First-principles data

InAl₃P₂SbAs in No. 8 by MN12-SX -> theoretical Eg^dir 1.375 eV
CS₂ in No. 64, at a pressure of 0.5 GPa by r2SCAN+rVV10 (remark: doubtful) -> electron effective mass m* 1.29 mₑ
MgTiIrAl in No. 216 by mBJ+SOC -> hole effective mass mh* harmonically averaged over directions 0.942 mₑ
V₂Pd₃ in No. 139 by DFT (PBEsol) -> heat of formation -0.2 eV/atom
NaIn₂Br₃ in No. 12, C2-type order, 50% pairs of dissimilar atoms by SevenNet-l3i5 (machine-learned potential) -> shear modulus (VRH average) 5.45 GPa, E_Hill 14.39 GPa, highest Γ-point phonon frequency of the simulation cell 118.0 cm-1, total energy with respect to the Immm-ordered phase -1.254 meV atom⁻¹, Poisson's ratio νH in the Hill approximation 0.319, polycrystalline P-wave velocity 2.295 km s⁻¹
CaAg₆Ge₂ in No. 123, -2% biaxial strain parallel to (001) by DFT (r2SCAN) -> a 4.265 Å, unit-cell parameter c 9.334 Å, density ρ 8.143 g/cm³, average nearest-neighbor distance ⟨dNN⟩ 2.700 Å, maximum first-shell bond length around silver 3.465 Å, (001) out-of-plane strain 2.914 %
willemite-II Si₃N₄ by DFT (r2SCAN) -> V/N 10 Å^3/atom; vs experimental value: Si3N4 (P63/m): volume 10.40 Å³/atom (295 K, diffraction)
RhCuF₆ in No. 8 by SevenNet-l3i5 (machine-learned potential) (remark: doubtful: it includes the strain energy of another functional's geometry) -> total energy minus that of the C2/m configuration in which 100% of pairs are unlike 48.99 meV atom⁻¹